Calculated properties

HSE06 run on F1 H4 Na5 (R-3m) finished: V/N = 13.5 Å³ per atom
HSE06 run on stannite-type Cu2ZnGeTe4, under uniaxial strain of -0.75% in the [100] direction finished: V/N = 27.4 Å³ per atom
r²SCAN run on Mo1 Pt4 (I4/m), biaxially strained by -1% in the (001) plane finished: V/N = 15.1 Å³ per atom
PBEsol run on Ga1 Ir1 Rh1 Zn1 (F-43m), biaxially strained by +1.5% in the (110) plane finished: V/N = 13.6 Å³ per atom
PBEsol run on Ag1 Ga2 P1 Se2 (I-4m2) finished: V/N = 22.8 Å³ per atom
PET-OMat-S+D3(BJ) (machine-learned potential) run on Ag1 Te2 Y1 (P2/m) finished: V/N = 30.0 Å³ per atom
PBEsol run on Ca2 Pt1 Zn1 (Amm2) finished: V/N = 23.6 Å³ per atom
HSE06 run on La2O2Se (lanthanum oxyselenide) (P-3m1) finished: V/N = 20.6 Å³ per atom [lab value: volume = 20.44 Å³/atom (diffraction)]
r²SCAN run on N1 Ti4 (Pm-3m) finished: V/N = 14.4 Å³ per atom
PBEsol run on Na2 O6 Si1 Te1 (R3) finished: V/N = 11.5 Å³ per atom
LDA run on Bi2O2Se (bismuth oxyselenide) (I4/mmm) finished: V/N = 18.1 Å³ per atom [lab value: volume = 18.49 Å³/atom (diffraction)]
PBEsol run on Cd3Zn2Se3STe (Cm), -1% uniaxial strain along [010] finished: V/N = 25.8 Å³ per atom
r²SCAN run on Ag1 In1 Se4 Sn1 (I-4) finished: V/N = 28.7 Å³ per atom
B1WC run on Cs4 Sb2 Zn1 (R-3m) finished: V/N = 51.1 Å³ per atom
r²SCAN run on C2 N3 Nb3 Ta2 (P-6m2) finished: V/N = 11.1 Å³ per atom
optB86b-vdW run on Mn3 Pt1 (Pm-3m) finished: V/N = 11.8 Å³ per atom
r2SCAN+rVV10 run on ordered Ni2Ge0.5Si0.5 (P4mm) finished: V/N = 11.6 Å³ per atom
HSE06 run on Au2 S4 Si1 Zn1 (Pmn21) finished: V/N = 21.9 Å³ per atom
PBEsol+D3 run on Cd1 In2 O6 Sn1 (R-3) finished: V/N = 13.5 Å³ per atom
r²SCAN run on La1 Na1 Se2 (R-3m) finished: V/N = 28.6 Å³ per atom
LDA run on HfTiSe2Te2 (P3m1) finished: V/N = 23.9 Å³ per atom
GFN1-xTB (tight binding) run on Al2 As3 Ga1 (I-4m2), under uniaxial strain of +1% in the [001] direction finished: V/N = 22.5 Å³ per atom
r²SCAN run on Ba2 O6 Sb1 V1 (Fm-3m) finished: V/N = 13.3 Å³ per atom
r²SCAN run on Al1 Ba1 Ga1 Se4 (P4/nbm) finished: V/N = 29.3 Å³ per atom
r2SCAN+rVV10 run on SnTe (tin telluride) (Cmcm) finished: V/N = 37.9 Å³ per atom [lab value: SnTe (Fm-3m): volume = 31.45 Å³/atom (diffraction)]
HSE06 run on Co2 Ge2 Zr1 (I4/mmm), biaxially strained by -0.8% in the (110) plane finished: V/N = 14.0 Å³ per atom
r²SCAN run on Mg2 Sc1 Y3 (P4/mmm), under uniaxial strain of -3% in the [100] direction finished: V/N = 28.1 Å³ per atom
MACE-MPA-0 (machine-learned potential) run on Ag2 Br4 Pb1 (C2/m) finished: V/N = 35.2 Å³ per atom
r2SCAN+SOC run on Ni2 Si2 Y1 (I4/mmm), biaxially strained by -2% in the (110) plane finished: V/N = 14.5 Å³ per atom [lab value: unstrained Ni2 Si2 Y1 (I4/mmm): volume = 14.97 Å³/atom (diffraction)]
HSEsol run on RbIrF6 (rubidium hexafluoroiridate(V)) (R-3m) finished: V/N = 16.5 Å³ per atom
MACE-MPA-0 (machine-learned potential) run on Ru2GeSi (Fm-3m) finished: V/N = 13.3 Å³ per atom
PET-OMat-S+D3(BJ) (machine-learned potential) run on Pt1 S4 Se2 Sn2 (C2/m), biaxially strained by -0.5% in the (100) plane finished: V/N = 21.9 Å³ per atom